First-principles data

According to PBEsol+SOC, LuCo in R-3m (remark: doubtful: it includes the strain energy of another functional's geometry) has an energy difference ΔE with respect to the Cmcm phase of 460.6 meV atom⁻¹.
At the r²SCAN+D3(BJ) level, Al6Te2Se3S in P3m1 (-2% biaxial strain in the (0001) plane) shows a conduction-band effective mass of 0.46 m0.
At the DFT (r2SCAN) level, silica (SiO2) in P6322 (-0.8% uniaxial strain along [0001]) shows a conduction-band effective mass of 0.57 m0. When SiO2 (amorphous) is measured, the electron mass is 0.5 m_e (film, tunnelling effective mass, thermally grown thin oxide, Fowler-Nordheim tunnelling).
At the hybrid DFT (HSE06) level, HfSn2PtS8 in C2/m shows a computed direct band gap of 1.692 eV.
At the DFT (r2SCAN) level, RbV2S2O in P4/mmm shows a magnetic moment of 0.00 μB per atom.
According to hybrid DFT (HSE06), Rb2CdGeTe4 in I-42m has a computed E_gap of 1.52 eV.
According to hybrid DFT (HSE06), Cu4O3 in I41/amd (+0.75% uniaxial strain along [100]) has a magnetic moment of 0.29 μB per atom.
At the r²SCAN+D3(BJ) level, TeSe3O8 in Pm (-1% uniaxial strain along [010]) shows a median energy of optical transitions of 7.094 eV, an E_strained − E_unstrained of 0.718 meV atom⁻¹ and a uniaxial tensile stress (negative in compression) of -1.427 GPa.
At the LAK level, Ca3Cu2O4Cl2 in I4/mmm (+2% biaxial strain in the (100) plane, other dimensions held) shows a computed E_gap of 0.00 eV. Measurements on unstrained Ca3Cu2O4Cl2 (I4/mmm) find a band gap of 1.4 eV (single crystal, 77 K, scanning tunnelling spectroscopy).
According to rMGGAC, AlAsSiS in P3m1 (-1% biaxial strain in the (0001) plane) has a computed E_gap of 1.79 eV.
According to DFT (PBEsol), MgHfCo2 in Fm-3m has a bulk modulus K of 153 GPa.
At the PET-OMat-S (machine-learned potential) level, Ti7Ni6 in R-3m (-0.75% biaxial strain in the (0001) plane) shows an E_strained − E_unstrained of 1.471 meV atom⁻¹ and a ⟨σ∥⟩ (tension positive) of -2.324 GPa.